Computed values

[DFT-r2SCAN] chalcopyrite CdSnAs2 [I-42d], (110) surface, 8.7 Å film: calculated band gap = 0.87 eV [experiment: bulk CdSnAs2 (chalcopyrite, I-42d): band gap = 0.23 eV (infrared absorption)]
[DFT-PBE] orthorhombic titanium iridium oxide (TiIrO4) [Cmmm, No. 65], neutral Ti antisite on the Ir site (Ti_Ir), 24-atom host supercell, chemical potentials taken from the elemental phases: formation energy = -6.76 eV
[DFT-PBEsol] monoclinic scandium indium nitride (Sc5InN6) [C2/m, No. 12]: bulk modulus = 207 GPa
[DFT (LDA)] L10 FeNi [P4/mmm, No. 123] (remark: doubtful: it includes the strain energy of another functional's geometry): energy of mixing from Fe and Ni in the Fm-3m structure = 28.65 meV/atom
[DFT-PBEsol] rhombohedral indium aluminum nitride (InAlN2) [R-3m, No. 166], neutral In vacancy (V_In), biaxially strained by -0.5% in the (0001) plane (ordered-cell indices), supercell of 28 atoms: mean outward shift of the defect site's first shell of neighbours = 0.117 Å, largest shift of a host atom = 0.118 Å
[LAK] monoclinic hafnium zirconium oxide (HfZrO4) [P2_1/m, No. 11], (010) facet, 5.4 Å slab: ionization potential = 5.88 eV
[DFT-PBE] monoclinic magnesium zinc oxide (MgZnO2) [Cm, No. 8], neutral Mg vacancy (V_Mg), biaxial ε_∥ = -2% on (10-10), 32 atoms/cell: net spin moment of the cell = 1.999 μB, largest spin moment on one atom = 0.246 μB
[DFT-PBEsol] monoclinic BiSbSTe2 [C2/m, No. 12]: electron effective mass = 0.15 m_e
[MACE-MPA-0 (machine-learned potential)] trigonal Ti3Co3Ge2Si [P3, No. 143], neutral Ge vacancy (V_Ge) (next to 3 Co and 6 Ti), 27-atom host supercell, chemical potentials taken from the elemental phases: formation energy = 3.09 eV
[PW91] Rb3Cl2Br [P-6m2], Se substituting for Br, 1 in 4 (remark: doubtful: it includes the strain energy of another functional's geometry): substitution energy = 2.96 eV
[PBE+D3(BJ)] monoclinic vanadium tin selenide (VSnSe4) [P2/m, No. 10], 2D slab, 1L nanosheet: magnetic moment = 0.14 μB/atom
[DFT-r2SCAN] α-cristobalite-like CO2 [P4_12_12, No. 92], (100) facet, 6.0 Å slab: calculated smallest direct gap = 5.451 eV
[DFT-PBEsol] rhombohedral indium gallium arsenide (In2Ga3As5) [R3m, No. 160]: formation energy = -0.24 eV/atom
[DFT-PBEsol] ZnCd2WN4 [Pc]: hole mass (harmonic mean over directions) = 1.261 m_e, energy of mixing from Zn3WN4 and Cd3WN4 in the Pmn21 structure = -1.720 meV/atom
[r²SCAN+rVV10] CsCl-type MgSc, (110) facet, 12.6 Å slab: density of states within about 0.2 eV of the Fermi level = 1.249 states/eV per atom
[DFT-PBE] Ti2FeCo2Ga [Cmcm]: magnetic moment = 0.35 μB/atom